Calculations on Al substituting for Cd in MgCdSTe (Cm) (under -0.5% of biaxial strain in the (11-20) plane (on the ordered crystal's own axes), 11.1% Al) with GGA-PBE yield a calculated maximum bandgap in the neighbourhood of the Fermi energy of 0.850 eV and a calculated E_gap (HOMO-LUMO) of 0.000 eV.
Calculations on substitutional Ba on the Rb site in RbCsSb2O6 (Fm-3m, cubic) (substitution level 1/4) with LDA (remark: doubtful: it includes the strain energy of another functional's geometry) yield a ΔE_sub of -5.11 eV.
With GGA-PBEsol, we obtain for a neutral Ta vacancy in W2TaN3 (P-6m2, hexagonal) (relative to the pure elements, supercell of 24 atoms) (remark: doubtful: it includes the strain energy of another functional's geometry) a formation energy of 0.74 eV.
Calculations on a free-standing 2D crystal of InBi2SbTe6 (Pm, monoclinic) (1 ML) with PBE+D3(BJ) yield a cleavage energy E_cl of 0.46 J m-2.
Calculations on B20 NiSi (P213) with GGA-PBEsol yield a volume of 11.2 Å³/atom. In the lab, NiSi (Pnma) shows a volume of 12.15 Å³/atom (diffraction).
Calculations on a neutral Si vacancy (next to 2 Ge and 2 Si) in Ge2Si (C2/m, monoclinic) (supercell of 36 atoms, under silicon-rich conditions) with GGA-PBEsol yield a formation energy of 2.45 eV.
With PBE+D3(BJ), we obtain for substitutional Pb on the Bi site (site 1 of 2) in Bi2Sb2SeTe5 (R3m, rhombohedral) (25% Pb doping) a cell parameter a of 4.268 Å, a c of 59.37 Å, a doped-site bond distance d_avg, averaged over the 6 nearest neighbours of 3.171 Å and a relative variation of the volume per atom of -0.948 %.
With GGA-PBE, we obtain for the CsCl-type CuPd(1 1 0) surface (12.8 Å thick) a surface formation energy of 1.39 J m-2.
With GGA-PBE, we obtain for GaInTeSe (P2/m, monoclinic) an E_f of -0.30 eV/atom.
Calculations on substitutional Pb on the In site in β-indium(II) selenide (substitution level 1/16) with LDA (remark: doubtful: it includes the strain energy of another functional's geometry) yield a ΔE_sub of 1.22 eV.
Calculations on Ir (iridium) with r²SCAN yield a density of states within about 0.2 eV of the Fermi energy of 0.906 states/eV per atom and an average electron speed at the Fermi level of 7.956 10⁵ m/s.
Calculations on SiGeC14 (Imm2) with GLLB-SC yield an electron effective mass of 0.61 m_e.
Calculations on SnZrSr2O6 (I4/m, tetragonal) with HSE yield a calculated band gap of 5.84 eV.
Calculations on a free-standing 2D crystal of HfSSe (P3m1, trigonal) (2-layer) with LDA yield a calculated minimum direct energy gap of 1.404 eV.
Calculations on Fe substituting for W in W (Im-3m) (1 in 32) with GGA-PBEsol yield a ΔE_sub of 0.78 eV.
Calculations on the (001) surface of β-ZrSi (Cmcm) (9.4 Å film) with LDA (remark: doubtful) yield a density of states within about 0.2 eV of the Fermi energy of 0.330 states/eV per atom.